Computed values

Within r2SCAN+rVV10, CaHBO3 [P21] is found to have a formation energy per atom of -2.60 eV per atom. tetragonal RbTlSe₂ [I4/mcm] was studied in r2SCAN+rVV10, where its ΔE vs. competing phases equals -49 meV/atom. hexagonal Ta₂CCl₂ [P6₃/mmc] was studied in r2SCAN+rVV10, where its volume per atom equals 15.8 Å³ per atom. orthorhombic BaThBr₆ [Pmma] was studied in HSE06, where its calculated electronic band gap equals 4.00 eV. Within r2SCAN, trigonal Rb₂Al₂Sb₂O₇ [P3̄m1] is found to have a volume per atom of 18.1 Å³ per atom. yellow-phase CsSnI3 [Pnma] was studied in r2SCAN+rVV10, where its volume per atom equals 43.4 Å³ per atom. Measurements on CsSnI3 (Pnma) find a volume of 43.59 Å³/atom (300 K, diffraction). Within r2SCAN+rVV10, monoclinic Fe(OH)₂Cl [C2/m] is found to have a total magnetic moment per atom of 0.00 μB/atom. Within r2SCAN+rVV10, monoclinic NH₄FeS₂ [C2/m] is found to have a formation energy per atom of -0.47 eV per atom. Within r2SCAN+rVV10, tetragonal RbAu₂As₄ [I4/mmm] is found to have a formation energy per atom of -0.14 eV per atom. trigonal Ni₃CuAl₂ [P3̄m1] was studied in PBE, where its formation energy per atom equals -0.47 eV per atom. Within HSE06, rhombohedral ZnHf(BO₃)₂ [R3̄] is found to have a formation energy per atom of -2.64 eV per atom. rhombohedral Ca₂Pd₆Zn₁₁ [R3̄m] was studied in r2SCAN, where its formation energy per atom equals -0.48 eV per atom. LiCaMnH8 [I-4] was studied in r2SCAN, where its formation energy per atom equals -0.29 eV per atom. orthorhombic AgGaSiS₄ [I222] was studied in HSEsol, where its total magnetic moment per atom equals 0.00 μB/atom. Within r2SCAN, tetragonal Ta₄MoSb₂ [I4/mmm] is found to have a total magnetic moment per atom of 0.00 μB/atom. Within PBEsol+DMFT on the frontier bands at 600 K, paramagnetic, Ba2TiVO6 [P4/mmm] (kelvin: 600) is found to have a paramagnetic gap from DMFT on the frontier bands of 0.0 eV, an effective mass enhancement m*/mb (DFT+DMFT, frontier-band model) of 2.4, a γ_DMFT per f.u. in the frontier-band model of 17.8 mJ/(mol K²), a screened local moment along a single axis in paramagnetic frontier-band DMFT of 0.6 μB and an instantaneous local magnetic moment along one axis from DMFT on the frontier bands of 1.02 μB.